Simulation summary

PBE predicts that Sn substituting for Ga in Ga2Al3 (space group C2/m) (1 in 16) has an a of 9.735 Å, a cell length b of 2.911 Å, a lattice parameter c of 7.100 Å, a mean dopant-site bond length (CN = 12) of 3.009 Å and a volumetric strain based on volume per atom of 1.711 %.
SevenNet-l3i5 (machine-learned potential) gives Zn3AlGaO6 (space group Pm, #6) a bulk modulus of 161 GPa.
HSE03 predicts that WO3 (space group Pmmn) (under -1% of biaxial strain in the (100) plane) has a calculated largest energy gap near the Fermi level of 1.503 eV and a calculated HOMO-LUMO gap of 1.503 eV. Experiment gives unstrained WO3 (P21/c) a band gap of 2.6 eV.
MACE-MPA-0 (machine-learned potential) predicts that SrRu2As2 (space group I4/mmm) has a volume per atom of 20.3 Å^3/atom.
r2SCAN+rVV10 predicts that carbon (space group Fmmm, #69) has a volume per atom of 8.8 Å^3/atom. When C (Fmmm) is measured, the volume is 8.74 Å³/atom (diffraction).
PBE gives Hg2ZnSSe2(010) surface (space group Cm, #8) (4.2 Å slab) a surface energy γ of 0.13 J/m^2.
PBEsol gives HfZr4 (space group P-6m2) a bulk modulus of 103 GPa.
PBE predicts that Zn2SSe(10-10) surface (space group P63mc, #186) (10.3 Å slab) has a nearest-neighbor distance averaged over all atoms of 2.337 Å, a film thickness (nucleus to nucleus) of 9.284 Å and a shortest interatomic distance of 2.185 Å.
optB88-vdW predicts that Pt2STe (space group R3m, #160) has a DOS near E_F (about ±0.2 eV) of 0.537 states/eV per atom and an average Fermi velocity of 6.440 10⁵ m/s.
r2SCAN+D3(BJ)-ATM gives a neutral As interstitial in InGa3As4 (space group P-43m) (32-atom cell) a total spin magnetic moment of the cell of 1 μ_B and a maximum local spin moment of 0.145 μ_B.
PBEsol predicts that calcium iodide(001) surface (space group Pnnm, #58) (9.1 Å slab) has a surface energy γ of 0.27 J/m^2.
PBE+U predicts that CsRbNi2Cl6 (space group P-6m2, #187) (remark: doubtful) has a harmonic mean of the directional hole effective masses of 1.569 mₑ.